Ca2RhPt3 (R-3m), +2.25% shear strain between [1-100] and [0001] | rev-vdW-DF2 | density of states within about 0.2 eV of the Fermi energy 0.422 states/eV per atom | strain-induced change in total energy 1.850 meV per atom | τ_shear 1.438 GPa
wurtzite InAs (P63mc), -1.6% uniaxial strain along [0001] | rev-vdW-DF2 | cell volume per atom 29.4 Å3/atom [experiment: unstrained InAs (F-43m): volume = 27.79 Å³/atom (diffraction)]
monoclinic Mg2HfTiN4 (magnesium hafnium titanium nitride) (No. 10), +1.5% uniaxial strain along [001] | mBJ | calculated energy gap 1.49 eV
NaLi2N9 (C2/m) | PET-OMAD-S (machine-learned potential) | vt (polycrystal) 2.611 km s⁻¹ | elastic-constant Debye temperature TD 381.3 K
Cr2Pt (Fd-3m) | PBEsol | bulk modulus B 278 GPa
YHfPdCu (F-43m) | PBEsol | density of states within about 0.2 eV of the Fermi energy 0.785 states/eV per atom | mean Fermi velocity ⟨vF⟩ 3.663 10⁵ m/s | directionally averaged bare plasma frequency 4.525 eV | direction-averaged ρλ 11.48 10⁻¹⁶ Ω m²
tetragonal Ti-Zn-Ga compound TiZn2Ga (No. 123) | r²SCAN | bulk resistivity × MFP, basal plane 13.46 10⁻¹⁶ Ω m² | ρ × λ parallel to the c axis 17.58 10⁻¹⁶ Ω m²
rhombohedral Ba-Ni-Cd compound Ba2NiCd (No. 160) | PBEsol | bulk modulus B 17 GPa